At the hybrid DFT (HSE06) level, intermetallic TaAgAl (space group I4mm) shows a computed E$_{gap}$ of 0.00 eV. According to HSE12s, intermetallic LuNi$_4$Ga (space group F-43m) has a computed E$_{gap}$ of 0.00 eV. At the PBEsol+SOC level, Hf4Al (space group I4/m) shows a computed E$_{gap}$ of 0.00 eV. At the DFT (r2SCAN) level, MgZr$_3$Pt$_2$AgAl$_2$ (space group Amm2) shows a computed E$_{gap}$ of 0.00 eV. At the DSH level, LiScTe2 (space group P-3m1) shows a computed E$_{gap}$ of 1.51 eV. At the DFT-PBEsol level, Al$_3$BNP$_3$ (space group Cm) (remark: doubtful: the gap is so narrow that the bands may be crossed or inverted) shows a computed E$_{gap}$ of 0.08 eV. According to BEEF-vdW, TiReSSe3 (space group P3m1) has a computed E$_{gap}$ of 0.00 eV. At the hybrid DFT (HSE06) level, SnSi7 (space group R3m) (-3% biaxial strain in the (0001) plane) shows a computed E$_{gap}$ of 0.00 eV. According to optPBE-vdW, intermetallic Pd$_9$InSn$_2$ (space group P-3m1) has a computed E$_{gap}$ of 0.00 eV. At the TPSSh level, Na2LiTaS4 (space group P-42m) (+2% uniaxial strain along [100]) shows a computed E$_{gap}$ of 4.02 eV. At the AM05 level, lanthanum scandium oxide (LaScO$_3$) (space group P2$_1$/m) shows a computed E$_{gap}$ of 3.98 eV. In experiments on LaScO3 (Pnma), the band gap is 6.0 eV (onset of optical conductivity). According to RS-DDH, Rb2TiCl4Br2 (space group I4/mmm) has a computed E$_{gap}$ of 4.13 eV. At the MS2 level, CaNiSiGe$_2$ (space group I4mm) shows a computed E$_{gap}$ of 0.00 eV. At the hybrid DFT (HSE06) level, paramontroseite VO$_2$ (space group Pnma) (under +1.8% shear between [001] and [100]) (remark: doubtful) shows a computed E$_{gap}$ of 1.20 eV. Experimentally, unstrained VO2 (P21/c) has a band gap of 0.7 eV (300 K). According to rVV10, W2SeSTe2 (space group Pm) has a computed E$_{gap}$ of 0.41 eV. According to DFT (r2SCAN), TiAl3-type Pd$_3$In (space group I4/mmm) ((110) plane strained biaxially by +1%) has a computed E$_{gap}$ of 0.00 eV. According to DFT-PBEsol, GaAl$_2$BN$_4$ (space group I-4) has a computed E$_{gap}$ of 2.99 eV. According to AM05, platinum germanide (PtGe$_2$) (space group Pnnm) has a computed E$_{gap}$ of 0.00 eV. Experimentally, PtGe2 (Pnnm) has a band gap of 0 eV (metallic, no gap). According to PBEsol+DMFT, Sr2TiNbO6 (space group I4/m) (+2% uniaxial strain along [110]) has a computed E$_{gap}$ of 0.00 eV. According to r²SCAN+SOC, La6As2SbBi3 (space group C2/m) (at 3 GPa) has a computed E$_{gap}$ of 0.00 eV. At the HISS level, KH4WNS4 (space group I-4) shows a computed E$_{gap}$ of 3.25 eV. At the BEEF-vdW level, γ-GaSe (space group R3m) (uniaxially strained by +1.6% along [11-20]) shows a computed E$_{gap}$ of 0.78 eV. Experimentally, unstrained GaSe (R3m) has a band gap of 2.1 eV (Photoluminescence). According to hybrid DFT (HSE06), intermetallic Fe$_7$Al$_2$ (space group P-3m1) has a computed E$_{gap}$ of 0.00 eV. At the hybrid DFT (HSE06) level, Ta2ZnAl (space group Amm2) (+2% biaxial strain in the (001) plane) shows a computed E$_{gap}$ of 0.00 eV. At the DFT-PBEsol level, MgHg3SeTe3 (space group R3m) (on the lattice of MgCd3SeTe3) shows a computed E$_{gap}$ of 0.00 eV. At the TM level, La2CrMoO8 (space group C2) (remark: doubtful: so small a gap may close between the k-points) shows a computed E$_{gap}$ of 0.02 eV. At the DD-RSH-CAM level, cubic spinel CdIn$_2$O$_4$ ((111) plane strained biaxially by -1.2%) shows a computed E$_{gap}$ of 3.74 eV. According to SCAN, Cs$_2$H$_2$FCl$_3$ (space group Fmm2) (uniaxially strained by -2.4% along [100]) has a computed E$_{gap}$ of 5.51 eV. According to hybrid DFT (HSE06), ordered In$_{0.75}$Al$_{0.25}$Sb$_{0.25}$As$_{0.75}$ (space group Pm) has a computed E$_{gap}$ of 0.53 eV. At the r²SCAN+SOC level, Ag$_2$CuSiTe$_4$ (space group I-42m) (uniaxially strained by +3% along [001]) shows a computed E$_{gap}$ of 0.00 eV. According to r²SCAN+SOC, intermetallic Rh$_2$AgZn$_3$ (space group P4/mmm) has a computed E$_{gap}$ of 0.00 eV. According to HSE06+D3(BJ), Ti2Mo2S5Te3 (space group P3m1) (+0.75% uniaxial strain along [1-100]) has a computed E$_{gap}$ of 0.00 eV.